Formula, Space group, System, experiment, Method, Remark, Result
tetragonal lithium radium barium hydride Li₂RaBaH₆, No. 123, -, -, HSE06 hybrid DFT, -, computed electronic band gap 3.2 eV
trigonal erbium copper phosphide ErCu₂P₂, No. 164, -, -, r2SCAN meta-GGA, -, calculated density 7.18 g/cm^3; E_hull (compound itself excluded from the hull) -17 meV/atom; total DOS at the Fermi energy 0.44 per eV per atom
trigonal tungsten oxide WO₃, No. 157, -, WO3 (P21/c): volume 13.24 Å³/atom (diffraction), r2SCAN meta-GGA, -, cell volume per atom 15 Å³/atom
trigonal MgAu₈ intermetallic, No. 162, (21̄1̄2)-oriented surface, -, r2SCAN meta-GGA, -, work function Φ 4.8 eV
monoclinic lutetium bismuth oxide LuBiO₄, No. 10, -, -, r²SCAN+rVV10, -, calculated density 8.44 g/cm^3; E_hull (compound itself excluded from the hull) 295 meV/atom; energy of cohesion 5.05 eV atom⁻¹
CeNH, R-3m, -, -, r²SCAN+rVV10, -, enthalpy of formation -1.2 eV atom⁻¹
"crystal of GeO₂ with gallium doping of 10^15 per cm³, thermally annealed at 1100 °C following 1300 °C growth at anion share 1 under hydrogen at 10^0 bar", -, -, -, our DFT code (r²SCAN), "hydrogen from H2 or its compound with the anion, whichever gives it the lower chemical potential; an upper limit", log10 of the compensating charge concentration in cm⁻³ 12
rhombohedral rhodium fluoride RhF₃(011̄2), No. 167, another cut, -, r²SCAN+rVV10, may be polar, surface formation energy 1.5 J m-2
orthorhombic Ba₂SiSe₄, No. 62, -, -, r²SCAN+rVV10, -, enthalpy of formation -1.7 eV atom⁻¹
Be4TeSe3, R3m, -, -, vdW-DF-cx, -, calculated density 4.50 g/cm^3; E_hull (compound itself excluded from the hull) 33 meV/atom
orthorhombic hafnium nickel germanide Hf₂Ni₃Ge₄, No. 64, compare: mixture, -, RPBE against the same mixture, -, energy above the competing-phase mixture (RPBE) 55 meV/atom
rock-salt YbSe, Fm-3m, -, -, r²SCAN+rVV10, -, calculated density 8.65 g/cm^3; E_hull (compound itself excluded from the hull) -474 meV/atom; energy of cohesion 4.77 eV atom⁻¹; total DOS at the Fermi energy 0.47 per eV per atom
"2H-AlP (thickness 5 µm, doping 1E17 cm⁻³)", -, -, -, VASP (PBE), -, reverse bias at breakdown 30.1 V; critical field Ec 1.06 MV/cm; field at which the electron ionization coefficient α equals 10⁴ cm⁻¹ 0.628 MV/cm; electron drift velocity vd at breakdown 0.817 10⁷ cm/s
Cs2LiScBr6, Fm-3m, -, -, r²SCAN+rVV10, -, cell volume per atom 31 Å³/atom
MgPtGe, Pnma, -, -, r2SCAN meta-GGA, -, total magnetic moment per atom 0.0 μ_B/atom
"MgO: MgO with 2 B and 1 N added, and 1 Mg and 1 O removed, in charge state +1, structure bf80e2", -, -, -, our DFT code (PBEsol), -, energy relative to the starting structure 2.52 eV
"CuBr–50% CuI solid solution with 10^16.35 cm⁻³ Li doping, grown at 225 °C (anion share 0.95)", -, -, -, HSE (33% exact exchange) defect energies in mass action, an upper limit, log10 of the compensating charge concentration in cm⁻³ 12
orthorhombic barium silicide BaSi, No. 62, -, BaSi (Cmcm): volume 30.97 Å³/atom (diffraction), r2SCAN meta-GGA, -, cell volume per atom 31 Å³/atom
"Si: silicon with 3 B added and 4 Si removed, in charge state −1, structure a0a5e8", -, -, -, our DFT code (PBEsol), -, energy relative to the starting structure 0.01 eV
α-GeTe, No. 160, -, formation enthalpy -33.5 kJ/mol, r²SCAN+D4, -, enthalpy of formation 0.0 eV atom⁻¹
tetragonal magnesium tin selenide Mg₂SnSe₄, No. 82, -, -, r²SCAN+rVV10, -, enthalpy of formation -1.0 eV atom⁻¹
"crystal of SnS grown at anion share 0.9 and a temperature of 600 °C, with sodium doping of 10^20.1 per cm³", -, -, -, our DFT code (r²SCAN), "in holes, at the solubility limit", common logarithm of the doping limit per cubic centimetre 20.63
orthorhombic rhodium vanadium oxide RhVO₄, No. 62, -, -, r2SCAN meta-GGA, -, computed smallest direct gap 0.77 eV
BaSr2Pd3, Cmcm, -, -, r²SCAN+rVV10, -, calculated density 6.32 g/cm^3; energy of cohesion 3.81 eV atom⁻¹; total DOS at the Fermi energy 0.161 per eV per atom
trigonal KSiBO₄, No. 159, -, -, r2SCAN meta-GGA, -, cell volume per atom 12 Å³/atom
trigonal radium barium oxide RaBaO₂, No. 164, -, -, r2SCAN meta-GGA, -, calculated density 7.33 g/cm^3; E_hull (compound itself excluded from the hull) 7 meV/atom; energy of cohesion 4.93 eV atom⁻¹
tetragonal BaPdAl intermetallic, No. 129, -, -, r²SCAN+rVV10, -, enthalpy of formation -0.6 eV atom⁻¹
rhombohedral strontium manganese iron oxide Sr₂MnFeO₆, No. 166, -, -, r²SCAN+U, -, largest site-resolved magnetic moment 3.59 μ_B; saturation magnetization 0.00 T; absolute spin polarisation at the Fermi level 0.0 %; energy gain of the FM state over the most stable alternative spin configuration -20 meV per magnetic atom
Li4Cu4P3, P-3m1, (0001) surface, -, r2SCAN meta-GGA, -, work function Φ 2.2 eV
tetragonal AlNaPo₂, No. 140, -, -, r²SCAN+rVV10, -, calculated density 6.28 g/cm^3; E_hull (compound itself excluded from the hull) -32 meV/atom; energy of cohesion 3.02 eV atom⁻¹
orthorhombic BiYO₂Cl₂, No. 74, -, -, r²SCAN+D4, or more, maximum eigenvalue of the hole effective-mass tensor 50 m0
cubic La₃Y intermetallic, No. 221, (110)-oriented surface, -, DFT (PBE), -, work function Φ 3.0 eV